Simulation summary

At the HSE06@PBE level, KLiNb2O6 (R3) (-3% biaxial strain in the (0001) plane, other dimensions held) shows a theoretical smallest direct gap of 6.046 eV. At the DFT (PBE) level, 2H-GaSb (remark: doubtful: the gap is so narrow that the bands may be crossed or inverted) shows a theoretical smallest direct gap of 0.055 eV. Experiment gives GaSb (P63mc) a band gap of 0.84 eV (nanostructure, monochromated valence EELS onset). According to HSE06 hybrid DFT, trigonal ordered CuIn<sub>0.5</sub>Al<sub>0.5</sub>O<sub>2</sub> (No. 164) has a theoretical smallest direct gap of 3.235 eV. At the DFT (PBEsol) level, Zn5Se2Te3 (R3m) (-3.6% biaxial strain in the (0001) plane, other dimensions held) shows a theoretical smallest direct gap of 0.583 eV. At the HSE06@PBE level, SnSiO4 (Cmmm) (+1% biaxial strain in the (001) plane) shows a theoretical smallest direct gap of 3.868 eV. At the PW91 level, TiSi2C3 (P3m1) (-3% biaxial strain in the (0001) plane) shows a theoretical smallest direct gap of 1.003 eV. According to HSE06@PBE, RbSrLaTeO6 (F-43m) (-1.6% biaxial strain in the (111) plane) (remark: doubtful: the cells may differ in a second way, such as a distortion that only some of them made, so their differences needn't come from the stated change) has a theoretical smallest direct gap of 4.812 eV. According to HSE06@PBE, rhombohedral Li<sub>2</sub>GeMoO<sub>6</sub> (No. 148) (sheared by +1.5% between the [11-20] and [1-100] axes) has a theoretical smallest direct gap of 4.362 eV. According to RPBE, orthorhombic ordered Ge<sub>0.375</sub>Si<sub>0.625</sub> (No. 25) has a theoretical smallest direct gap of 0.667 eV. At the DFT-LDA level, B-Ta<sub>2</sub>O<sub>5</sub> (ε<sub>biax</sub> = +2.25% in the (010) plane) shows a theoretical smallest direct gap of 3.019 eV. In the lab, unstrained Ta2O5 (Amm2) shows a band gap of 4.0 eV (powder, diffuse reflectance). According to DFT-LDA, rhombohedral ordered CdSn<sub>0.5</sub>Ge<sub>0.5</sub>O<sub>3</sub> (No. 146) (same cell size and shape as Zn<sub>2</sub>SnGeO<sub>6</sub>) has a theoretical smallest direct gap of 1.616 eV. According to DFT (PBEsol), triclinic MgTiS<sub>3</sub> (No. 1) (sheared by +1.5% between the [100] and [010] axes) (remark: doubtful: the gap is so narrow that the bands may be crossed or inverted) has a theoretical smallest direct gap of 0.200 eV. At the DFT (PBE) level, tetragonal Li<sub>2</sub>SrGeS<sub>4</sub> (No. 121) (ε<sub>biax</sub> = +1.6% in the (001) plane) shows a theoretical smallest direct gap of 2.105 eV. Measurements on unstrained Li2SrGeS4 (tetragonal, I-42m) find a band gap of 3.75 eV. At the DFT (PBEsol) level, tetragonal K<sub>2</sub>PbCdCl<sub>6</sub> (No. 123) shows a theoretical smallest direct gap of 2.321 eV. At the DFT (PBE) level, TiC (P63mc) (remark: doubtful: the gap is so narrow that the bands may be crossed or inverted) shows a theoretical smallest direct gap of 0.363 eV. At the PBE0 level, orthorhombic K<sub>5</sub>AuO<sub>2</sub>I<sub>2</sub> (No. 55) (at a pressure of 2 GPa) shows a theoretical smallest direct gap of 4.532 eV. At the HSE06 hybrid DFT level, trigonal ordered In<sub>0.75</sub>Ga<sub>0.25</sub>Se<sub>0.75</sub>S<sub>0.25</sub> (No. 156) shows a theoretical smallest direct gap of 1.333 eV. According to r2SCAN+D3(BJ)-ATM, chalcopyrite CuGaTe<sub>2</sub> (ε<sub>biax</sub> = -1.6% in the (001) plane) has a theoretical smallest direct gap of 0.818 eV. In the lab, unstrained CuGaTe2 (chalcopyrite, I-42d) shows a band gap of 1.18 eV. According to r2SCAN meta-GGA, ZB InP (uniaxially strained by -0.75% along [110]) has a theoretical smallest direct gap of 1.020 eV. Experimentally, unstrained InP (F-43m) has a band gap of 1.42 eV. At the AM05 level, NaAgIBr (R3m) shows a theoretical smallest direct gap of 2.019 eV. At the PBEsol+D3(BJ) level, anatase TiO2 (I41/amd) (+1% biaxial strain in the (001) plane) shows a theoretical smallest direct gap of 2.397 eV. Measurements on unstrained TiO2 (anatase, I41/amd) find a smallest direct gap of 3.98 eV (experiment quoted from earlier work). According to r2SCAN meta-GGA, orthorhombic ordered PbZr<sub>0.5</sub>Ti<sub>0.5</sub>O<sub>3</sub> (No. 25) (ε<sub>biax</sub> = +0.5% in the (010) plane) has a theoretical smallest direct gap of 2.730 eV. According to DFT (PBEsol), monoclinic ordered Al<sub>0.6</sub>In<sub>0.4</sub>As<sub>0.6</sub>Sb<sub>0.4</sub> (No. 8) has a theoretical smallest direct gap of 0.570 eV. According to DFT (PBE), hexagonal Na<sub>2</sub>Se (No. 194) has a theoretical smallest direct gap of 1.036 eV. At the PBE+D3 level, monoclinic SnSSe (No. 8) (ε<sub>biax</sub> = +2.4% in the (100) plane) shows a theoretical smallest direct gap of 0.706 eV. According to HSE06 hybrid DFT, cubic Ba<sub>2</sub>Si (No. 225) (ε<sub>biax</sub> = -1.5% in the (001) plane) has a theoretical smallest direct gap of 0.197 eV. At the HSE06@PBE level, trigonal Ga<sub>2</sub>CS (No. 156) (ε<sub>biax</sub> = +2% in the (0001) plane) shows a theoretical smallest direct gap of 1.742 eV. At the r2SCAN meta-GGA level, BrF3 (Cmc21) (+2% uniaxial strain along [001]) shows a theoretical smallest direct gap of 2.927 eV. According to DFT (PBE), akimotoite (MgSiO<sub>3</sub>) (No. 148) has a theoretical smallest direct gap of 6.272 eV. In experiments on MgSiO3 (enstatite, Pbca), the band gap is 8.8 eV (300 K, normal-incidence specular reflectance). According to DFT (PBE), trigonal Al<sub>3</sub>P<sub>2</sub>As (No. 156) (ε<sub>biax</sub> = -1.6% in the (0001) plane) has a theoretical smallest direct gap of 2.417 eV. At the PBE0 level, tetragonal NaLaZr<sub>2</sub>O<sub>6</sub> (No. 123) (at a pressure of 12 GPa) shows a theoretical smallest direct gap of 5.710 eV. According to DFT-LDA, tetragonal Pb<sub>2</sub>Hg<sub>3</sub>Se<sub>5</sub> (No. 119) has a theoretical smallest direct gap of 0.319 eV.